{"compound": "ZrSiC2", "space_group": "P3m1", "method": "r²SCAN", "remark": "doubtful", "hole effective mass (harmonic mean over directions) [m_e]": 0.426}
{"compound": "PrAuSn", "space_group": "P6_3mc", "system": "keeping the PrAuGe lattice", "method": "GGA-PBEsol", "electronic DOS in a window of about ±0.2 eV centered on the Fermi energy [states/eV per atom]": 2.432, "degree of spin polarisation around EF [%]": 95.39, "highest spin moment of any atom [Bohr magnetons]": 1.921}
{"compound": "Be6S5O", "space_group": "P31m", "system": "biaxially strained by +1.6% in the (0001) plane, cell otherwise fixed", "method": "PBEsol+D3(BJ)", "εs": 8}
{"compound": "AsNO", "space_group": "P-4", "system": "keeping the PNO lattice", "method": "sX-LDA", "calculated energy band gap [eV]": 3.2}
{"compound": "Nb2Cu3", "space_group": "Immm", "method": "r²SCAN", "volumetric mass density [g/cm³]": 8.814, "mean nearest-neighbour distance [Å]": 2.653, "lattice constant a [Å]": 2.701, "lattice constant b [Å]": 3.821, "c-axis lattice parameter [Å]": 13.74, "mean Cu-site bond distance (CN = 12) [Å]": 2.712}
{"compound": "K2WO2F4", "space_group": "C2/m", "method": "r²SCAN", "lattice constant a [Å]": 10.25, "lattice constant b [Å]": 5.673, "c-axis lattice parameter [Å]": 4.676, "volumetric mass density [g/cm³]": 4.522, "mean nearest-neighbour distance [Å]": 2.083, "lattice parameter β (conventional cell) [degrees]": 91.25}
{"compound": "BaNi2Cd", "space_group": "R-3m", "method": "PET-OMat-S (machine-learned potential)", "lowest optical phonon frequency at Γ (imaginary shown as negative) [cm⁻¹]": 49.21}
{"compound": "Ga5N2As2Sb", "space_group": "R3m", "method": "PET-OMAD-S (machine-learned potential)", "remark": "without LO-TO splitting", "ω_max(Γ) [cm⁻¹]": 585}
{"compound": "Lu2RhNi", "space_group": "P4/mmm", "method": "PET-OMat-S (machine-learned potential)", "remark": "without LO-TO splitting", "ω_max(Γ) [cm⁻¹]": 154}
{"compound": "BaNiO3 (barium nickelate)", "space_group": "P6_3mc", "method": "HSEsol", "calculated energy band gap [eV]": 3.2}
{"compound": "Ti2N", "space_group": "P-3m1", "system": "+2.4% shear strain between [11-20] and [1-100]", "method": "MACE-MPA-0 (machine-learned potential)", "lowest optical phonon frequency at Γ (imaginary shown as negative) [cm⁻¹]": 183.8}
{"compound": "MgVAsO2F8", "space_group": "Cm", "method": "rVV10", "lowest optical phonon frequency at Γ (imaginary shown as negative) [cm⁻¹]": 32.86}
{"compound": "Hf2VSe4Te2", "space_group": "P3m1", "method": "HSE", "remark": "doubtful: it includes the strain energy of another functional's geometry", "formation energy per atom [eV atom⁻¹]": -1.1}
{"compound": "Pb2SnSSe2", "space_group": "I4mm", "method": "GGA-PBEsol", "Hill shear modulus [GPa]": 29.88, "VRH Young's modulus [GPa]": 75.93, "second-order elastic constant C11 [GPa]": 93.87, "second-order elastic constant C12 [GPa]": 59.02, "second-order elastic constant C13 [GPa]": 12.34, "second-order elastic constant C33 [GPa]": 141.6}
{"compound": "V5Pd", "space_group": "P4/mmm", "system": "keeping the Ti5Pd lattice", "method": "HSE", "electronic DOS in a window of about ±0.2 eV centered on the Fermi energy [states/eV per atom]": 0.683}
{"compound": "GeO2", "space_group": "C2/c", "method": "CAM-B3LYP+SOC", "calculated energy band gap [eV]": 8.4, "experimental value": "GeO2 (rutile, P42/mnm): band gap = 4.68 eV (10 K, optical absorption)"}
{"compound": "Nb4Cu", "space_group": "Fmmm", "method": "GGA-PBEsol", "lowest optical phonon frequency at Γ (imaginary shown as negative) [cm⁻¹]": 71.25}
{"compound": "Ca3AsFBr2", "space_group": "P4/mmm", "method": "GGA-PBEsol", "lowest optical phonon frequency at Γ (imaginary shown as negative) [cm⁻¹]": -199.3, "mean electronic dielectric constant ε∞": 4.784, "directionally averaged long-wavelength refractive index": 2.187, "birefringence (ne − no)": 0.149}
{"compound": "In4Ga2N3As3", "space_group": "P3m1", "method": "GGA-PBEsol", "second-order elastic constant C33 [GPa]": 170.4, "second-order elastic constant C44 [GPa]": 23.33, "VRH Poisson's ratio": 0.353, "calculated Vickers hardness (empirical relation) [GPa]": 4.045, "polycrystalline longitudinal sound velocity [km s⁻¹]": 4.394, "vt (polycrystal) [km s⁻¹]": 2.094}
{"compound": "orthorhombic yttrium indium oxide", "system": "sheared by +1.5% between the [001] and [010] axes", "method": "GGA-PBEsol", "energy difference ΔE with respect to the unstrained lattice [meV per atom]": 0.403, "shear component of the stress tensor [GPa]": 0.677}
{"compound": "Bi2O2S (bismuth oxysulfide)", "space_group": "Pnnm", "system": "+1% strain applied along the [001] axis", "method": "GGA-PBEsol", "calculated energy band gap [eV]": 0.7}
{"compound": "TaCoSi", "space_group": "F-43m", "method": "AM05", "bulk modulus B0 [GPa]": 216}
{"compound": "HgRh2NiC", "space_group": "P4/mmm", "method": "LDA", "remark": "without LO-TO splitting", "ω_max(Γ) [cm⁻¹]": 503}
{"compound": "AlB3P2As2", "space_group": "Cmm2", "system": "on the lattice of AlB3P2Sb2", "method": "HSE", "calculated energy band gap [eV]": 1.4}
{"compound": "BaGeF", "space_group": "R-3m", "method": "vdW-DF2", "cell volume per atom [Å³/atom]": 26}
{"compound": "TaNb3", "space_group": "Cmcm", "method": "optB88-vdW", "electronic DOS in a window of about ±0.2 eV centered on the Fermi energy [states/eV per atom]": 1.504}
{"compound": "Zr2BTe", "space_group": "P6_3/mmc", "method": "TM", "cell volume per atom [Å³/atom]": 19}
{"compound": "YInF6", "space_group": "Fm-3m", "method": "GGA-PBEsol", "formation energy per atom [eV atom⁻¹]": -3.3}
{"compound": "GaAl2B2N5", "space_group": "Cm", "method": "PET-MAD-S 1.6 (machine-learned potential)", "bulk modulus B0 [GPa]": 251}
{"compound": "BaCuF4", "space_group": "P4/mbm", "method": "HSE", "highest spin moment of any atom [Bohr magnetons]": 0.820}
{"compound": "TaZnSi2", "space_group": "P4/mmm", "method": "MS1", "remark": "doubtful", "mean magnitude of the group velocity on the Fermi surface [10⁵ m/s]": 5.541}
{"compound": "InAlPSb", "space_group": "P222_1", "method": "PET-MAD-S 1.6 (machine-learned potential)", "Hill shear modulus [GPa]": 28.41, "VRH Young's modulus [GPa]": 73.22, "VRH Poisson's ratio": 0.288, "calculated Vickers hardness (empirical relation) [GPa]": 4.290, "polycrystalline longitudinal sound velocity [km s⁻¹]": 4.615, "vt (polycrystal) [km s⁻¹]": 2.516}